DFT results

[AM05] monoclinic nickel hexathiohypodiphosphate (NiPS3) (C2/m, #12) (remark: it relaxed far from the starting structure): atomic volume = 27.7 Å³ per atom
[G0W0 from r2SCAN] Sr2CuO2Cl2 (I4/mmm), on the r2SCAN structure (remark: by VASP): theoretical energy band gap = 1.71 eV [experimental value: optical gap = 2.0 eV (roughly, at the peak of the charge-transfer exciton, at an unstated temperature, from the optical absorption spectrum)]
[B3LYP] Ca3Fe2Si3O12 (Ia-3d): G (polycrystalline average) = 84.3 GPa, polycrystalline Young's modulus E = 212 GPa, orientation-averaged Poisson's ratio = 0.258, C11 = 268 GPa, C12 = 85.5 GPa, C13 = 85.5 GPa [experimental value: shear modulus = 90 GPa (andradite, garnet, single crystal, 298 K, 96 mol% andradite), C11 = 289 GPa (andradite, garnet, single crystal, 298 K, 96 mol% andradite), C12 = 92 GPa (andradite, garnet, single crystal, 298 K, 96 mol% andradite)]
[revPBE+D3] TmZn (Pm-3m): E_f = -0.33 eV per atom
[optB88-vdW] rocksalt titanium(IV) carbide: cell length a = 4.332 Å [experimental value: a = 4.32 Å]
[r2SCAN+rVV10] defect chalcopyrite HgGa2S4 (I-4): cohesive energy (Ec) = 3.41 eV per atom
[GGA-PBEsol] calcite-type zinc(II) carbonate: atomic volume = 9.3 Å³ per atom [experimental value: volume = 9.39 Å³/atom (diffraction)]
[r²SCAN] ZnMoO4 (P-1), on the r2SCAN+D4 structure (remark: of the electrons alone, at long wavelengths): real part of the refractive index = 1.89, birefringence magnitude = 0.0617
[vdW-DF-cx] A-type dipraseodymium trioxide (P-3m1, #164): cell length a = 3.877 Å, c = 6.010 Å [experimental value: a = 3.859, c = 6.008 Å (trigonal)]
[r2SCAN, corrected for spin-orbit coupling] monoclinic rubidium tetrachloroaurate(III) (RbAuCl4) (C2/c, #15): E_f = -1.15 eV per atom [experimental value: formation enthalpy = -614 kJ/mol (isoperibol solution calorimetry)]
[PET-OMAD, harmonic, on a structure that the potential relaxed and DFT didn't] cryolite-type potassium hexafluoroyttrate (P21/c, #14) (remark: without LO-TO splitting): highest optical phonon frequency at Γ = 452 cm^-1
[MS2] orthorhombic InSmBa2Te5 (Cmc21, #36): E_f = -1.38 eV per atom
[r2SCAN+U with independent particles and HSE06's gap, where absorption reaches 1 per μm] alpha′-V2NaO5, after r2SCAN+U structural relaxation: theoretical optical bandgap = 1.55 eV [experimental value: optical gap = 0.9 eV (single crystal, 300 K, ellipsometry)]
[r2SCAN+D3] 8H hexagonal perovskite Ta3Ba4LiO12: atomic volume = 13.8 Å³ per atom [experimental value: volume = 13.91 Å³/atom (diffraction)]
[BLYP] alpha-KNO3 (Pnma): atomic volume = 17.6 Å³ per atom [experimental value: volume = 15.96 Å³/atom (298 K, diffraction)]
[r2SCAN+rVV10] tetragonal trizinc diphosphide: cohesive energy (Ec) = 2.68 eV per atom
[B3LYP] cubic Pt2Ho (Fd-3m, #227): atomic volume = 19.1 Å³ per atom [experimental value: volume = 18.23 Å³/atom (diffraction)]
[revPBE+D3] rocksalt lead monoselenide (Fm-3m, #225): total (electronic + ionic) dielectric constant = 118.0 [experimental value: static permittivity = 227 (298 K)]
[DFT-LDA] spinel zinc chromite: G (polycrystalline average) = 55.4 GPa, polycrystalline Young's modulus E = 153 GPa, orientation-averaged Poisson's ratio = 0.381, C11 = 284 GPa, C12 = 179 GPa, C13 = 179 GPa
[PBE0] trigonal caesium antimony bromide (Cs3Sb2Br9) (P-3m1, #164): theoretical minimum direct band gap = 3.24 eV [experimental value: optical gap = 2.66 eV (powder, exciton absorption peak)]
[BLYP] trigonal ZnMn2As2 (P-3m1, #164): Mn spin moment = 3.68 Bohr magnetons
[optB88-vdW] orthorhombic ZnHoCsTe3 (Cmcm, #63): cell length a = 4.400 Å, cell parameter along the b axis = 16.751 Å, c = 11.635 Å [experimental value: a = 4.376, b = 16.721, c = 11.582 Å (153 K, diffraction, on the paper's own axes)]
[LAK] C15 Co2Sc: atomic volume = 14.7 Å³ per atom [experimental value: volume = 13.63 Å³/atom (diffraction)]
[DD-r2SCANH] rocksalt lanthanum monophosphide, single point on the r2SCAN geometry: theoretical minimum direct band gap = 0.54 eV
[LAK] ScAu2 (I4/mmm): cell length a = 3.599 Å, c = 8.961 Å [experimental value: a = 3.508, c = 8.725 Å (MoSi2 type)]
[r2SCAN+rVV10] CrAs (Pnma): compression modulus = 107 GPa
[optB86b-vdW] 413 MAX phase Ti4AlN3: E_f = -1.64 eV per atom
[vdW-DF3-opt2] orthorhombic Swarts reagent (SbF3) (Ama2, #40): theoretical minimum direct band gap = 4.81 eV
[HSE] orthorhombic yttrium monoaluminate: atomic volume = 10.1 Å³ per atom [experimental value: YAlO3 (P63/mmc): volume = 12.34 Å³/atom (diffraction)]
[MS2] vaesite (nickel disulphide): E_f = -0.42 eV per atom [experimental value: formation enthalpy = -131.4 kJ/mol, or -0.454 eV/atom (298 K)]
[PBEsol-1/2] hübnerite (manganese tungsten oxide), after r2SCAN+U structural relaxation: theoretical minimum direct band gap = 2.68 eV
[r2SCAN+rVV10] orthorhombic tetrapotassium hexaniobate (K4Nb6O17) (Pna21, #33) (remark: the highest polar mode's): Γ-point TO mode frequency = 924 cm^-1